Calculated properties

| compound | symmetry | system | functional | V/N [Å³ per atom] | experimental value |
|---|---|---|---|---|---|
| L12 Fe<sub>3</sub>Ga | Pm-3m | [001] axis strained uniaxially by -1.6% | DFT-PBE | 12.2 | unstrained Fe3Ga (Pm-3m): volume 12.67 Å³/atom (diffraction) |
| As<sub>2</sub>Ni<sub>2</sub>Sr | P4/nmm | - | DFT-PBE | 17.7 | - |
| Mg2SnSiO6 | R3 | - | DFT-PBE | 10.3 | - |
| m-hafnium dioxide | - | (010) in-plane biaxial strain of -1% | PET-OMAD-S (machine-learned potential) | 11.2 | unstrained HfO2 (P21/c): volume 11.53 Å³/atom (diffraction) |
| GeIrPd<sub>3</sub>Si<sub>3</sub> | Pm | - | DFT-PBEsol | 14.8 | - |
| reidite-type hafnium orthosilicate | - | - | MACE-MPA-0 (machine-learned potential) | 9.9 | HfSiO4 (I41/amd): volume 10.73 Å³/atom (diffraction) |
| Ge<sub>2</sub>TiW | Pmm2 | - | PET-MAD-S 1.6 (machine-learned potential) | 15.7 | - |
| titanium orthosilicate | P2 | - | rigid-ion Morse (force field) | 15.5 | - |
| FePtNi6 | Fm-3m | -1% biaxial strain in the (111) plane | DFT-PBE | 11.6 | - |
| ordered ZnTe<sub>0.75</sub>S<sub>0.25</sub> | P1 | - | DFT-PBEsol | 25.5 | - |
| CoGaNa<sub>2</sub>O<sub>4</sub> | P-3m1 | at 5 GPa | DFT (LDA) | 9.2 | - |
| O<sub>13</sub>Pb<sub>4</sub>Sb<sub>2</sub>Zr<sub>2</sub> | Imm2 | - | PET-OMat-S (machine-learned potential) | 15.0 | - |
| CaIrOS<sub>2</sub> | Cmcm | at 2.5 GPa | DFT-PBE | 16.1 | - |
| Co<sub>9</sub>NbTa<sub>2</sub> | P4/mmm | [110] axis strained uniaxially by +0.75% | SevenNet-0 (machine-learned potential) | 12.1 | - |
| As<sub>2</sub>In<sub>3</sub>P | Imm2 | - | DFT-PBEsol | 27.3 | - |
| As<sub>5</sub>Co<sub>3</sub>NiSb<sub>3</sub> | Pm | - | PET-OMat-S (machine-learned potential) | 17.8 | - |
| Al3GaSb2As2 | Cmm2 | +1.2% biaxial strain in the (001) plane | PET-OMAD-S (machine-learned potential) | 26.1 | - |
| P<sub>2</sub>Te<sub>3</sub>Y<sub>4</sub> | P-6m2 | - | MACE-MPA-0 (machine-learned potential) | 30.8 | - |
| GaO<sub>8</sub>Sc<sub>3</sub>Zn<sub>2</sub> | Cm | - | SevenNet-l3i5 (machine-learned potential) | 12.1 | - |
| ordered Ga<sub>0.5</sub>Al<sub>0.5</sub>N | P3m1 | (0001) in-plane biaxial strain of -3% | PET-MAD-S 1.6 (machine-learned potential) | 10.4 | - |
| Au<sub>2</sub>GeS<sub>4</sub>Zn | I-42m | at 6 GPa | DFT-PBE | 20.3 | - |
| anhydrous zinc sulfate | F-43m | - | DFT-PBE | 20.2 | ZnSO4 (Pnma): volume 11.48 Å³/atom (diffraction) |
| perovskite CMgNi<sub>3</sub> | - | - | DFT (LDA) | 10.4 | - |
| TmCr4C4 | P42/n | - | DFT-PBE | 10.2 | - |
| Co<sub>2</sub>Ru | Fm-3m | - | DFT-PBE | 14.2 | - |
| ordered InP<sub>0.5</sub>As<sub>0.5</sub> | P-4m2 | - | PBE+D3(BJ) | 27.0 | - |
| Mn<sub>3</sub>SiTi<sub>2</sub> | P6<sub>3</sub>/mmc | - | DFT-PBE | 12.8 | - |
| Hf<sub>2</sub>NbO<sub>8</sub>Ti | P-42m | - | CHGNet 0.3.0 (machine-learned potential) | 10.9 | - |
| CuSbSr | P6<sub>3</sub>/mmc | [0001] axis strained uniaxially by +1% | DFT (r2SCAN) | 26.3 | - |
| ordered SrZr<sub>0.5</sub>Ti<sub>0.5</sub>O<sub>3</sub> | P4/mmm | - | rigid-ion Morse (force field) | 13.3 | - |
| Ga4Al3P7 | R3m | +1% biaxial strain in the (0001) plane | GFN1-xTB (tight binding) | 22.3 | - |
| wurtzite gallium(III) nitride | P6<sub>3</sub>mc | (0001) in-plane biaxial strain of -0.75% | PET-OMat-S+D3(BJ) (machine-learned potential) | 11.4 | unstrained GaN (P63mc): volume 11.52 Å³/atom (diffraction) |